Computed values

r2SCAN+U predicts that Li₄Pb₃Ni₃Nb₂O₁₆ [Cm, #8] has a bulk modulus B0 of 118 GPa. In experiments on SnO (P4/nmm), the bulk modulus is 35 GPa (powder, energy-dispersive X-ray diffraction under pressure). r2SCAN+rVV10 gives SnO [Pbca, #61] a bulk modulus B0 of 20 GPa. In the lab, LiI (Fm-3m) shows a bulk modulus of 16.8 GPa (piston volume). DFT (r2SCAN) gives zinc-blende LiI [F-43m] a bulk modulus B0 of 16 GPa. DFT (r2SCAN) predicts that Mn₇Co₉B₄ [Cmmm, #65] has a bulk modulus B0 of 159 GPa.